Computed values

Co<sub>5</sub>NiAl<sub>6</sub> (space group Cmmm), at the lattice parameters of Ru<sub>5</sub>NiAl<sub>6</sub>; PBEsol; magnetization M 0.12 μB per atom
SrCoAlO6 (space group P-31c), on the lattice of SrCoGaO6; HSE06; magnetization M 0.44 μB per atom
orthorhombic URh2Si2 (space group Fmmm, orthorhombic), under biaxial strain of +2.25% in the (110) plane, other dimensions fixed; r2SCAN; magnetization M 0.00 μB per atom
UPd2Si2 (space group I4/mmm), +2.4% biaxial strain in the (001) plane; MS1; magnetization M 0.00 μB per atom
CoCu<sub>3</sub> (space group Pm-3m), parallel magnetic moments; HSE06; magnetization M 0.46 μB per atom
Pd<sub>4</sub>Ni<sub>3</sub>Ga (space group I4/mmm); r2SCAN; magnetization M 0.37 μB per atom
VTi<sub>2</sub>NbO<sub>8</sub> (space group Cmm2), at the lattice parameters of VHf<sub>2</sub>NbO<sub>8</sub>; SCAN; magnetization M 0.17 μB per atom
CoNiCu<sub>6</sub> (space group P4/mmm), at the lattice parameters of NiPtCu<sub>6</sub>; r2SCAN; magnetization M 0.22 μB per atom
VMo<sub>2</sub>TaSe<sub>8</sub> (space group P3m1), -1.5% axial strain in the [11-20] direction; PBEsol+SOC; magnetization M 0.08 μB per atom
H<sub>4</sub>FeO<sub>2</sub>Cl<sub>2</sub> (space group C2/m), +3% axial strain in the [001] direction; B3LYP; magnetization M 0.44 μB per atom; vs expt.: unstrained H4FeO2Cl2 (C2/m): saturation moment per atom = 0.4722 μB (in a saturating field, 4 K, static-field magnetization)
barium iron molybdenum oxide (space group P4/mmm); r2SCAN (remark: doubtful); magnetization M 0.40 μB per atom; vs expt.: Ba2FeMoO6 (Fm-3m): saturation moment per atom = 0.372 μB (polycrystal, 10 K, SQUID magnetometry)
Na3PuO4 (space group Fmmm), +3.6% biaxial strain in the (001) plane; PBEsol+SOC; magnetization M 0.33 μB per atom
RbMnP (space group P4/nmm); LDA; magnetization M 0.57 μB per atom
LiLu<sub>2</sub>RuO<sub>6</sub> (space group C2/m), at the lattice parameters of LiLa<sub>2</sub>RuO<sub>6</sub>; r2SCAN; magnetization M 0.30 μB per atom
Sr3Ni2O5 (space group Cmmm); r2SCAN; magnetization M 0.01 μB per atom
ZrCuAl (space group Imma); HISS; magnetization M 0.42 μB per atom
LiNi<sub>5</sub> (space group P-62m); r2SCAN; magnetization M 0.54 μB per atom
NiVO<sub>4</sub> (space group P2/c), -1.5% axial strain in the [010] direction; HSE06; magnetization M 0.17 μB per atom
Nb<sub>2</sub>MnTe<sub>4</sub> (space group C2/m), uud state; mBEEF; magnetization M 0.21 μB per atom
CoCu<sub>4</sub> (space group P4<sub>2</sub>/m); r2SCAN; magnetization M 0.35 μB per atom
La<sub>2</sub>Ni<sub>3</sub>MnSi<sub>4</sub> (space group P-4m2), at the lattice parameters of La<sub>2</sub>Ni<sub>3</sub>MnGe<sub>4</sub>; HSE06; magnetization M 0.43 μB per atom
plutonium trifluoride (PuF<sub>3</sub>) (space group P6<sub>3</sub>/mmc); LDA; magnetization M 1.25 μB per atom
V2Sn3Te10 (space group C2/m); HSEsol; magnetization M 0.23 μB per atom
Fe<sub>3</sub>CoSi<sub>4</sub> (space group R3), biaxially strained by +1.2% in the (0001) plane; OFR2; magnetization M 0.36 μB per atom